formula & symmetry & case & theory & remark & result & experimental value \\
\hline
Co$_2$Fe$_3$ & C2/m & - & GGA-PBE & - & magnetic moment per atom 2.2 μ_B/atom & - \\
Ru$_3$Ir$_5$ & Amm2 & - & GGA-PBEsol & - & volume 14 Å³/atom & - \\
Ga$_2$AlSbAs$_2$ & Cm & biaxially strained by +2% in the (001) plane & LDA & - & volume 25 Å³/atom & - \\
AlPN$_2$ & - & 2D form, biaxial in-plane strain ε = +0.8% & HSE06 & - & computed VBM–CBM gap 2.6 eV & - \\
zincblende indium phosphide & F$\bar{4}$3m & uniaxially strained by +1% along [111] & GW (G₀W₀@PBE) & - & computed smallest direct gap 1.216 eV & unstrained InP (zinc blende, F-43m): band gap = 1.34 eV (300 K) \\
Sn3GeO4 & Cm & at 4 GPa & rev-vdW-DF2 & - & volume 15 Å³/atom & - \\
Bi2SeTe2 & - & sheet & GGA-PBE & doubtful & electron affinity 4.9 eV & - \\
HfSSe & - & 2D form, uniaxial strain of +0.8% parallel to the shortest primitive vector & LDA & without LO-TO splitting & highest Γ-point phonon frequency 312 cm-1 & - \\
Ir$_2$NiAg$_2$Cu$_7$ & Pmm2 & - & MACE-MPA-0 (machine-learned potential) & - & K$_0$ 139 GPa & - \\
Nb3V3SnGe & Pmm2 & -2.4% uniaxial strain along [010] & GGA-PBE & - & a-axis length 5.114 Å; unit cell dimension b 5.012 Å; lattice parameter c 5.047 Å; volumetric mass density 7.995 g cm⁻³; average nearest-neighbor distance 2.522 Å; shortest Sn nearest-neighbour distance 2.805 Å & - \\
MgLiSn & F$\bar{4}$3m & uniaxially strained by +3% along [111] & GGA-PBEsol & - & near-Fermi-level density of states (DOS, window half-width ≈ 0.2 eV) 0.436 states/eV per atom; mean carrier speed at the Fermi energy 8.174 10⁵ m/s; E$_{strain}$ 2.229 meV/atom & - \\
β-silicon nitride & P6$_3$/m & biaxially strained by -1.6% in the (10$\bar{1}$0) plane & GGA-PBEsol & without LO-TO splitting & highest Γ-point phonon frequency 1067 cm-1 & unstrained Si3N4 (P63/m): highest zone-centre phonon = 1047 cm⁻¹ (Raman) \\
Ca3LuNiO6 & R-3c & - & PBE+U & - & volume 12 Å³/atom & - \\
Hg2BrI & I4mm & +3% biaxial strain in the (110) plane, other dimensions held & PBE0@PBE & - & computed VBM–CBM gap 3.1 eV & - \\
Hf$_2$NbVN$_4$ & C2/m & uniaxially strained by -0.8% along [010] & GGA-PBEsol & - & near-Fermi-level density of states (DOS, window half-width ≈ 0.2 eV) 0.400 states/eV per atom; electron spin polarization in an energy window around E$_F$ -3.02 %; largest atomic spin magnetic moment 0.403 μB; E$_{strain}$ 0.795 meV/atom; uniaxial stress (tension positive) -3.007 GPa & - \\
cubic calcium titanate & Pm$\bar{3}$m & at 3 gigapascals & LAK & - & volume 12 Å³/atom & CaTiO3 (Pnma) at ambient pressure: volume = 11.18 Å³/atom (298 K, diffraction) \\
ordered Ga$_{0.5}$In$_{0.5}$P & P3m1 & - & HSE06@PBE & - & computed smallest direct gap 1.392 eV & Ga0.5In0.5P (alloy, F-43m): band gap = 1.9 eV (298 K, direct, random alloy (disordered Ga/In)) \\
CsCl-type ruthenium monosilicide & Pm$\bar{3}$m & - & r²SCAN & - & K$_0$ 283 GPa & - \\
In5AlP2As4 & Cm & - & PET-OMAD-S+D3(BJ) (machine-learned potential) & without LO-TO splitting & highest Γ-point phonon frequency 373 cm-1 & - \\
Mg$_6$ZnO$_7$ & R$\bar{3}$m & uniaxially strained by -1% along [11$\bar{2}$0] & r²SCAN & - & lattice parameter c 51.14 Å; volumetric mass density 4.123 g cm⁻³; average nearest-neighbor distance 2.093 Å; shortest Zn nearest-neighbour distance 2.121 Å; maximum distance from Zn to its first-shell neighbors 2.144 Å; mean strain normal to the load axis 0.199 % & - \\
WRuIrCo & Pmmm & uniaxially strained by +0.75% along [100] & GGA-PBEsol & - & near-Fermi-level density of states (DOS, window half-width ≈ 0.2 eV) 0.531 states/eV per atom; mean carrier speed at the Fermi energy 4.679 10⁵ m/s; E$_{strain}$ 0.826 meV/atom; uniaxial stress (tension positive) 2.677 GPa & - \\
Ba$_2$PbHf$_3$O$_9$ & P4/mmm & - & MACE-MPA-0 (machine-learned potential) & - & K$_0$ 166 GPa & - \\
ordered AlP$_{0.6}$As$_{0.4}$ & R3m & - & GFN1-xTB (tight binding) & - & K$_0$ 69 GPa & - \\
Sc$_5$Mn$_4$Si$_6$ & Immm & - & GGA-PBE & - & a-axis length 3.855 Å; unit cell dimension b 9.535 Å; lattice parameter c 13.17 Å & - \\